Pr2PtZn (space group P21/m) / r2SCAN meta-GGA / K0: 68 GPa
rhombohedral Bi2Te3 (space group R-3m), (0001) surface / r2SCAN+rVV10 / surface energy γ: 0.15 J/m^2
(221)-oriented LiIrAl2 surface (space group Fm-3m, cubic) / r2SCAN meta-GGA / work function: 3.88 eV
Na2Zn2S3 (space group C2/c, monoclinic) / HSE06 hybrid DFT / calculated smallest direct band-gap energy Eg,dir: 3.40 eV; vs experimental value: band gap 3.6 eV (powder, diffuse reflectance)
Cr9CoB6 (space group I4/m, tetragonal) / r2SCAN meta-GGA / shear elastic modulus: 193 GPa / Young's modulus: 441 GPa
NiZr12Sn3O32 (space group I-42m, tetragonal), without spin polarization / r2SCAN meta-GGA / volume: 11.2 Å^3/atom
Ge2As2Te5 (space group P-3m1, trigonal) / r2SCAN+D4 / volume: 27.4 Å^3/atom
NdNiIn4 (space group Cmcm) / r2SCAN meta-GGA / mass per unit volume: 8.18 g/cc / decomposition energy ΔEd (compound minus competing phases): 3 meV atom⁻¹ / Fermi-level density of states: 0.36 per eV per atom
(110)-oriented GdCdIn2 surface (space group Cmcm, orthorhombic) / r2SCAN meta-GGA / work function: 4.03 eV
BiSb3Te6 (space group R3m, rhombohedral) / HSE06+D3 / calculated band gap: 0.27 eV; vs experimental value: BiSb3Te6 (alloy, R-3m): band gap 0.17 eV (FTIR absorption edge)
orthorhombic LaLuO3 / r2SCAN, of the electrons alone, at long wavelengths / optical birefringence: 0.054 / index of refraction: 2.085
Ti3W2O12 (space group Pbcn, orthorhombic), K interstitial defect / r2SCAN, against HSE06's band edges (remark: with a trapped carrier that spread in a larger cell) / depth of the donor charge transition level from the CBM: 0.31 eV / deepest defect level measured from the nearest band edge: 0.31 eV
(001)-oriented Pd5BiSe surface (space group P4/mmm, tetragonal) / RPBE / RPBE-calculated oxygen adsorption energy ΔE_O*: 2.214 eV / RPBE Ead(OOH): 4.45 eV / RPBE adsorption energy of O relative to that of OOH: -2.23 eV
Hf3Ru3SnAs2 (space group P-62m), (11-21) surface / the study of adsorption in BEEF-vdW (on RPBE's structures) / BEEF-vdW ensemble uncertainty in the O adsorption energy: 0.20 eV
(201)-oriented Ti6ZnSb surface (space group Pm-3, cubic) / r2SCAN meta-GGA / surface energy γ: 1.74 J/m^2
Li2SrGeS4 (space group I-42m, tetragonal) / HSE06 hybrid DFT / calculated band gap: 3.24 eV; vs experimental value: band gap 3.75 eV (tetragonal)
MgCoOS (space group P63mc) / r2SCAN+rVV10 / mass per unit volume: 3.88 g/cc / decomposition energy ΔEd (compound minus competing phases): 249 meV atom⁻¹ / cohesive energy Ec: 4.69 eV per atom
YCu6In6 (space group Immm), (001) surface / r2SCAN meta-GGA / surface energy γ: 1.05 J/m^2
YAgTe2 (space group P-421m, tetragonal) / r2SCAN meta-GGA / mass per unit volume: 6.27 g/cc / decomposition energy ΔEd (compound minus competing phases): 5 meV atom⁻¹ / cohesive energy Ec: 3.98 eV per atom; vs experimental value: density 6.45 g/cm³ (tetragonal, AgGdTe2 type, X-ray)
V8N (space group P42/mnm), (100) surface / r2SCAN meta-GGA / work function: 4.75 eV
V3W2O12 (space group Pbcn, orthorhombic) / r2SCAN meta-GGA / shear elastic modulus: 36 GPa / Young's modulus: 94 GPa
BiSbTe3 (space group R3m, rhombohedral) / HSE06+D3 / calculated band gap: 0.42 eV
Y3HfGa12 (space group P4/mmm, tetragonal), N interstitial defect / r2SCAN meta-GGA / binding energy (BE) of one additional N atom: -0.11 eV / ΔV on adding one N atom: 13.9 Å³ / change in total magnetization of the cell upon insertion of one N atom: 0.00 μB
stannite-type CuZn2InSe4 / derived from HSE06, and from the study of doping limits (r2SCAN+rVV10, against HSE06's band edges) / width of the Fermi-level window between the doping limits: 0.94 eV
(001)-oriented Ti3WC4 surface (space group I4/mmm, tetragonal) / BEEF-vdW, on RPBE's structures / H adsorption energy (BEEF-vdW): -0.16 eV / ΔE_OH* (BEEF-vdW): -0.11 eV / BEEF-vdW adsorption energy difference E_ads(H) − E_ads(OH): -0.05 eV
Cs3CdTe3 (space group C2/m, monoclinic) / r2SCAN+rVV10 / particle elongation (Gibbs–Wulff construction): 1.2 / flatness of the equilibrium crystal shape: 1.31 / Wulff area fraction of the main facet family: 38 % / area-weighted mean surface energy from the Wulff construction: 0.21 J/m^2 / formation energy E_f of 5 nm NPs: -0.969 eV per atom / sphericity of the Wulff shape: 0.86
PbIn26N27 (space group F-43m, cubic) / r2SCANh / formation enthalpy: -0.05 eV per atom
(102)-oriented MnFe2Ga3 surface (space group P4/mmm, tetragonal) / r2SCAN meta-GGA / surface energy γ: 1.28 J/m^2
Hf2Ti2N3 (space group C2/m, monoclinic) / r2SCAN meta-GGA / volume: 12.0 Å^3/atom
AgIn2AsTe2 (space group I-4m2, tetragonal) / a search for surface states (r2SCAN+rVV10) (remark: a narrow gap among heavy atoms, without spin-orbit coupling) / calculated in-gap extent of unoccupied surface states below the bulk CBM: 0.00 eV / calculated extent of occupied surface states into the band gap: 0.00 eV / calculated portion of the bandgap spanned by surface states: 0.00 eV
CeRh6Ge4 (space group P-6m2, hexagonal) / r2SCAN meta-GGA / shear elastic modulus: 82 GPa / Young's modulus: 214 GPa
(21-30)-oriented SrNi2Pt3 surface (space group P6/mmm, hexagonal) / r2SCAN meta-GGA / surface energy γ: 1.73 J/m^2